First-principles data

α-Sn in Fd-3m / GFN1-xTB (tight binding) / average volume per atom: 34.4 Å³/atom [expt.: volume = 34.19 Å³/atom (diffraction)]
tetragonal indium aluminum arsenide In2AlAs3 in I-4m2, #119 / PBE+D3(BJ) / calculated lowest direct band-gap energy E_dir: 0.242 eV
orthorhombic strontium copper oxide Sr2CuO3 in Immm, #71, -2.4% biaxial strain in the (001) plane, other dimensions held / DFT (PBE) / average distance from each atom to its closest neighbor: 2.140 angstrom / shortest bond length from Cu to its first coordination sphere: 1.941 angstrom / distance from copper to the furthest atom in its first coordination sphere: 1.973 angstrom
tetragonal TiSiO4 in P4122, #91 / SevenNet-0 (machine-learned potential) / formation energy from the elements: -2.94 eV per atom
hexagonal ordered GaSe0.5S0.5 in P63mc, #186, +2% uniaxial strain along [1-100] / PBE+D3 / hole effective mass mh* harmonically averaged over directions: 0.288 m₀ / strain energy: 2.646 meV atom⁻¹ / uniaxial stress (tension positive): 1.653 GPa
trigonal platinum tin telluride Pt2SnTe6 in P-3m1, #164, -2% uniaxial strain along [1-100] / PBE+D3(BJ)-ATM / average volume per atom: 26.1 Å³/atom
rhombohedral gallium aluminum oxide GaAlO3 in R32, #155, R32 order with 29% unlike pairs / MACE-MPA-0+D3(BJ) (machine-learned potential) / configurational energy relative to the ordered R32 structure containing 71% unlike pairs: 1.470 meV atom⁻¹
tetragonal silver oxide AgO in P42/mmc, #131, +0.8% biaxial strain in the (001) plane / DFT (PBE) / density of states within about 0.2 eV of the Fermi energy: 0.430 states/eV per atom / mean Fermi velocity ⟨vF⟩: 3.637 10⁵ m/s / strain energy: 0.653 meV atom⁻¹ / mean biaxial stress (tension positive): 0.810 GPa
monoclinic ordered Al0.5Ga0.5As in Cm, #8 / DFT (PBEsol) / formation energy from the elements: -0.36 eV per atom
CuFeI4 in Cm, -3% biaxial strain in the (001) plane / rev-vdW-DF2 / net spin moment: 0.62 Bohr magnetons per atom
CrOI, sheet / PBE+U (remark: not the ground state) / lowest Γ-point phonon frequency excluding acoustic modes (imaginary reported as negative): 31.85 cm⁻¹
C1b MnPtSn, +2% biaxial strain in the (111) plane / SevenNet-0 (machine-learned potential) / strain energy: 5.353 meV atom⁻¹ / mean biaxial stress (tension positive): 2.178 GPa
2H-WSSe in P63mc, #186 / GFN1-xTB (tight binding) / average volume per atom: 17.8 Å³/atom
monoclinic ordered Hf0.5Zr1.5Cu in P2/m, #10, +4.5% shear strain between [001] and [010] / DFT (PBEsol) / calculated VBM–CBM gap: 0.00 eV
orthorhombic ordered CdS0.75Se0.25 in Pmm2, #25, -0.8% biaxial strain in the (001) plane / DFT (PBE) / distance from cadmium to the furthest atom in its first coordination sphere: 2.663 angstrom / strain perpendicular to the (001) plane: 1.113 %
tetragonal titanium tungsten oxide TiWO5 in I4mm, #107 / PET-OMAD-S (machine-learned potential) / average volume per atom: 17.4 Å³/atom
trigonal Ti2VS2Se4 in P3m1, #156 / DFT-LDA / net spin moment: 0.08 Bohr magnetons per atom
hexagonal barium chloride BaCl2 in P-62m, #189 / DFT (PBEsol) / isotropic shear modulus μ (Hill approximation): 15.65 GPa / Hill Young's modulus EH: 41.29 GPa / second-order elastic constant C11: 60.07 GPa / second-order elastic constant C12: 32.29 GPa / second-order elastic constant C13: 26.30 GPa
tin zinc oxide Sn2ZnO3, sheet, +4% biaxial strain in its plane / r2SCAN meta-GGA (remark: doubtful: it relaxed to a cell whose proportions differ from the given one's by over 8%) / ionization potential: 5.28 eV
orthorhombic ordered Sn0.5Ge0.25Si0.25 in Pmm2, #25, -0.5% biaxial strain in the (001) plane / DFT-LDA / lattice parameter a: 4.171 angstrom / unit cell dimension b: 4.224 angstrom / lattice constant c: 6.057 angstrom / mass per unit volume: 5.263 g/cm³ / average distance from each atom to its closest neighbor: 2.522 angstrom / shortest bond length from Sn to its first coordination sphere: 2.570 angstrom
klockmannite CuSe in P63/mmc, #194, at 10 GPa / DFT (PBEsol) / lattice parameter a: 3.848 angstrom / lattice constant c: 16.45 angstrom / mass per unit volume: 6.734 g/cm³ / average distance from each atom to its closest neighbor: 2.272 angstrom / shortest bond length from Cu to its first coordination sphere: 2.221 angstrom / distance from copper to the furthest atom in its first coordination sphere: 2.350 angstrom [expt.: CuSe (P63/mmc) at ambient pressure: density = 5.99 g/cm³ (298 K); CuSe (hexagonal, P63/mmc) at ambient pressure: a = 3.94, c = 17.26 Å]
monoclinic ordered WS1.25Se0.75 in Cm, #8, Cm order with 25% unlike pairs / GFN1-xTB (tight binding) / average volume per atom: 17.7 Å³/atom
tetragonal In3AsSb2 in I-4m2, #119, +2.25% biaxial strain in the (001) plane / DFT (PBE) / average volume per atom: 35.3 Å³/atom
MgHf2O5 in Cmcm, at 7.5 GPa / DFT (PBEsol) / lattice parameter a: 3.890 angstrom / unit cell dimension b: 10.13 angstrom / lattice constant c: 10.16 angstrom / mass per unit volume: 7.652 g/cm³ / average distance from each atom to its closest neighbor: 1.986 angstrom / shortest bond length from O to its first coordination sphere: 1.948 angstrom
hexagonal WMoN2Br2 in P-6m2, #187, at 5 GPa / r2SCAN+rVV10 / density of states within about 0.2 eV of the Fermi energy: 0.709 states/eV per atom
tetragonal Sr2FeO3Cl in P4/nmm, #129, +3% uniaxial strain along [110] / DFT (PBEsol) / largest local magnetic moment (spin contribution): 3.514 μ_B / strain energy: 6.316 meV atom⁻¹ / uniaxial stress (tension positive): 4.619 GPa [expt.: Sr2FeO3Cl (P4/nmm): ordered moment = 3.93 μB (for Fe, at 4 K, by neutron diffraction, on a powder)]
tetragonal PbZnSiSe4 in I-4, #82 / WC (remark: doubtful: it includes the strain energy of another functional's geometry) / formation energy from the elements: -0.38 eV per atom
trigonal lithium cobalt manganese fluoride LiCoMnF6 in P321, #150 / PBE+U / average volume per atom: 11.3 Å³/atom
tetragonal cobalt nickel silicide CoNiSi4 in P4/mmm, #123 / r2SCAN meta-GGA / lowest Γ-point phonon frequency excluding acoustic modes (imaginary reported as negative): 192.4 cm⁻¹
Ba2SnTiO6 in P4/mmm, +0.8% biaxial strain in the (001) plane / DFT (PBE) / strain perpendicular to the (001) plane: -0.547 %
tetragonal perovskite BaTiO3 / DFT-LDA (remark: doubtful: it includes the strain energy of another functional's geometry) / energy relative to the Amm2 phase: -0.72 meV atom⁻¹
orthorhombic zirconium tantalum silicide ZrTaSi4 in F222, #22, +2% uniaxial strain along [001] / PET-MAD-S 1.6 (machine-learned potential) / strain energy: 5.071 meV atom⁻¹ / uniaxial stress (tension positive): 5.274 GPa